Computed values

RbCuC₂ in P4₂/mmc | B3PW91 | calculated widest gap near the Fermi level 3.487 eV | calculated gap between filled and empty levels 3.487 eV
Pd₈Cu in I4/mmm, (110) face, 5.8 Å film | GGA-PBEsol | density of states within about 0.2 eV of the Fermi level 1.721 states/eV per atom
Sb₂Si₃S₉ in P6₃/m | GGA-PBEsol | formation energy -0.41 eV per atom
RuAgCu₂ in P3m1 | DFT-LDA (remark: doubtful: it includes the strain energy of another functional's geometry) | formation energy 0.32 eV per atom
Sc₂CrH₆ in Fm-3m, (111) face, 3.7 Å film | r²SCAN | electron affinity 2.27 eV
Cu₂Ge in P4/nmm | BLYP | density of states within about 0.4 eV of the Fermi level 0.332 states/eV per atom
ZnHgV₂O₇ in C2 | PET-OMAD-S (machine-learned potential) | energy of mixing from Zn2V2O7 and Hg2V2O7 in the C2/m structure -2.960 meV/atom
Sc₃GaO in Cmcm | HSE | volume 16.7 Å³ per atom
CsCl-type RhIn in Pm-3m, Mn substituting for Rh, 1 in 16 | GGA-PBEsol | density of states within about 0.4 eV of the Fermi level 0.480 states/eV per atom
Zr₃GeO₈ in I-42m, germanium-site lead, 1 in 4 | HSE | lattice constant a 5.035 Å | lattice constant c 10.48 Å | mean distance from the doped site to its 4 nearest neighbours 2.018 Å | change in volume per atom 1.686 %
CdSnS₂ in P6₃mc, (10-10) face, 14.1 Å film | r²SCAN (remark: doubtful: the cells may differ in a second way, such as a distortion that only some of them made, so their differences needn't come from the stated change) | electron affinity 3.76 eV
wolframite InTaO4 in P2/c | EV93 | calculated widest gap near the Fermi level 4.030 eV | calculated gap between filled and empty levels 4.030 eV
K₂BiSbS₂Se₂ in Cm | PET-MAD-S 1.6 (machine-learned potential) | formation energy -0.88 eV per atom
Nb₂Ru, (001) slab, about 10 Å thick, with Al for the outermost Nb | MS0 | calculated band gap 0.00 eV
Hf3TiO8 in Pm, N substituting for O (site 4 of 8), 1 in 32 | GGA-PBEsol | net spin moment of the cell 1 μB | largest spin moment on one atom 0.572 μB
corundum-type V₂O₃ in R-3c | HSE (remark: doubtful) | calculated band gap 0.71 eV; vs lab value: V2O3 (monoclinic, antiferromagnetic insulator, C2/c): band gap 0.75 eV (single crystal, optical conductivity)